Calculated properties

Al5C3N (P6_3mc, no. 186) was studied in BEEF-vdW, where its mean atomic volume equals 11.5 Å³/atom. As measured, it has a volume of 11.22 Å³/atom (diffraction). C4H10Br2CuN10 (P-1, no. 2) (at 4 GPa) was studied in r²SCAN+D3(BJ), where its mean atomic volume equals 9.2 Å³/atom. Measurements on C4H10Br2CuN10 (P-1) at ambient pressure find a volume of 11.06 Å³/atom (295 K, diffraction). Ga2Ir2La (P4/nmm, no. 129) was studied in PET-OMat-S (machine-learned potential), where its mean atomic volume equals 19.3 Å³/atom. InMg2Pt2Zn (P-4m2, no. 115) was studied in DFT-PBEsol, where its mean atomic volume equals 19.6 Å³/atom. Within DFT-r2SCAN, Sc5AlGaN7 (R3m) (-1.5% biaxial strain in the (0001) plane) is found to have a mean atomic volume of 10.5 Å³/atom. K2RuF6 (P-3m1) was studied in GAM, where its mean atomic volume equals 15.6 Å³/atom. C4Mo2SiTi (P3m1, no. 156) was studied in OFR2, where its mean atomic volume equals 12.2 Å³/atom. Au2In3Sb2 (Fmm2, no. 42) (at 6 GPa) was studied in PET-OMat-S (machine-learned potential), where its mean atomic volume equals 22.2 Å³/atom. Within PET-MAD-S 1.6 (machine-learned potential), Cd3PbS4 (Pm-3m, no. 221) is found to have a mean atomic volume of 21.8 Å³/atom. BMg2N3Zn (P6_3/mmc, no. 194) (-0.75% (0001) biaxial strain) was studied in DFT-PBEsol, where its mean atomic volume equals 11.9 Å³/atom. Within MACE-MPA-0+D3(BJ) (machine-learned potential), Cu2In2S3Te (C2, no. 5) (at 1 GPa) is found to have a mean atomic volume of 22.7 Å³/atom. CsCl-type AlIr (under uniaxial strain of +2% in the [110] direction) was studied in PET-MAD-S 1.6 (machine-learned potential), where its mean atomic volume equals 13.6 Å³/atom. Hf2NbSb (P4/mmm, no. 123) was studied in DFT-PBEsol, where its mean atomic volume equals 20.0 Å³/atom. Within DFT-PBEsol, SrCaCuO2F2 (Cmcm) is found to have a mean atomic volume of 13.2 Å³/atom. Within DFT-PBEsol, BaPdSn2 (Cmcm, no. 63) is found to have a mean atomic volume of 26.7 Å³/atom. Ba3NbO9SrTa (P3m1, no. 156) was studied in DFT-r2SCAN, where its mean atomic volume equals 15.6 Å³/atom. As6GaIn6Sb (R3m, no. 160) was studied in DFT-r2SCAN, where its mean atomic volume equals 28.6 Å³/atom. Si3W5 (I4/mcm, no. 140) was studied in DFT-HSE06, where its mean atomic volume equals 14.2 Å³/atom. Ti2Nb2NiAl7 (Imm2) was studied in DFT-PBEsol, where its mean atomic volume equals 15.2 Å³/atom. CoGeMn2 (P4/mmm, no. 123) was studied in HSE12 (remark: doubtful: it relaxed to a cell whose proportions differ from the given one's by over 8%), where its mean atomic volume equals 15.2 Å³/atom. Within r²SCAN+rVV10, SSeSnZn (P3m1, no. 156) (+3% (0001) biaxial strain) is found to have a mean atomic volume of 26.5 Å³/atom. Within DFT-PBEsol, dreyerite (BiO4V) (-0.8% (100) biaxial strain) is found to have a mean atomic volume of 14.1 Å³/atom. Measurements on unstrained BiO4V (I41/amd) find a volume of 14.63 Å³/atom (diffraction). Within rev-vdW-DF2, TaPtS2Se2 (P2/m) (at 2 GPa) is found to have a mean atomic volume of 19.9 Å³/atom. Within DFT-r2SCAN, Co2Ge3Ni5Si (P3m1, no. 156) is found to have a mean atomic volume of 11.9 Å³/atom. FeTi2Si2 (P4/mbm) was studied in PET-OMat-S (machine-learned potential), where its mean atomic volume equals 14.0 Å³/atom. B1 BeO was studied in LAK, where its mean atomic volume equals 6.0 Å³/atom. Experiment gives BeO (P63mc) a volume of 6.90 Å³/atom (diffraction). Within DFT-PBEsol, AlCu3Ni3Rh (R3m, no. 160) is found to have a mean atomic volume of 11.5 Å³/atom. Within PET-MAD-S 1.6 (machine-learned potential), AuClI2K4 (P-1, no. 2) is found to have a mean atomic volume of 39.1 Å³/atom. Within DFT-r2SCAN, stannite Cu2HgSiTe4 (I-42m) is found to have a mean atomic volume of 28.0 Å³/atom. Within DFT-r2SCAN, Al4CoNiRu2 (P4mm, no. 99) is found to have a mean atomic volume of 12.5 Å³/atom. Within rVV10, C7H6N2 (P2_1, no. 4) (at 1.5 GPa) is found to have a mean atomic volume of 8.6 Å³/atom. In the lab, C7H6N2 (P21) at ambient pressure shows a volume of 9.55 Å³/atom (110 K, diffraction). RhZn7 (Fm-3m, no. 225) was studied in SG4, where its mean atomic volume equals 13.6 Å³/atom.